{"compound": "CoPtNi", "space_group": "Imm2, orthorhombic", "system": "-1% biaxial strain in the (001) plane", "method": "DFT (PBE)", "volume [Å³ per atom]": 12.5}
{"compound": "cubic CuTi2S4", "system": "at 1.5 GPa", "method": "DFT (PBEsol)", "volume [Å³ per atom]": 17.0, "experiment": "CuTi2S4 (Fd-3m) at ambient pressure: volume 17.89 Å³/atom (293 K, diffraction)"}
{"compound": "ZrTaSi4", "space_group": "Pmma, orthorhombic", "method": "DFT (PBE)", "volume [Å³ per atom]": 16.0}
{"compound": "Ba2SeI2", "space_group": "Ibam", "method": "DFT (PBE)", "volume [Å³ per atom]": 48.8}